First-principles data

Experimentally, Fe (Im-3m) has a band gap of 0 eV (a metal, no gap). When alpha-Fe is calculated with RPBE, the computed E_g is 0.0 eV. We ran HSEsol on ScInN2 (scandium indium nitride) (P4/mmm) and found that its computed E_g is 1.6 eV. In experiments on BN (P-6m2), the optical gap is 6.15 eV (nanostructure, 1 layer, 4 K, deep-UV reflectance contrast). When a sheet of BN (P-6m2) (2 ML) is calculated with HSE06@PBE, the computed E_g is 5.7 eV. When the (11-20) surface of Mg2Sn2As3 (magnesium tin arsenide) (R3m) (4.1 Å thick layer) is calculated with r2SCAN, the computed E_g is 0.0 eV. Measurements on bulk Cs (bcc, Im-3m) find a band gap of 0 eV (a metal, no gap). We ran LDA on the (0001) surface of Cs (P63/mmc) (13.2 Å film) and found that its computed E_g is 0.0 eV. We ran HSE06@PBE on a sheet of Ga2SeS (P-3m1) (2 ML) and found that its computed E_g is 2.6 eV. We ran HSE06@PBE on LiAg3O2 (lithium silver oxide) (R-3m) and found that its computed E_g is 1.8 eV. Experiment gives bulk As2Se3 (amorphous) an optical gap of 1.73 eV (300 K, bulk glass). We ran HSE06 on a sheet of As2Se3 (C2/m) (1-layer-thick film) and found that its computed E_g is 1.3 eV. As measured, GeSe (Pnma) has a band gap of 1.13 eV (single crystal, room-temperature absorption). We ran vdW-DF-cx on orthorhombic GeSe and found that its computed E_g is 0.6 eV. When Mg2Zn2STe3(010) surface (Cm) (8.5 Å thick layer) is calculated with PBE, the computed E_g is 2.3 eV. When the (100) surface of BaClBr (P4/nmm) (4.9 Å film) is calculated with PBEsol, the computed E_g is 5.1 eV. We ran r2SCAN on the (11-20) surface of In2GaAs3 (indium gallium arsenide) (P3m1) (6.3 Å thick layer) and found that its computed E_g is 0.6 eV.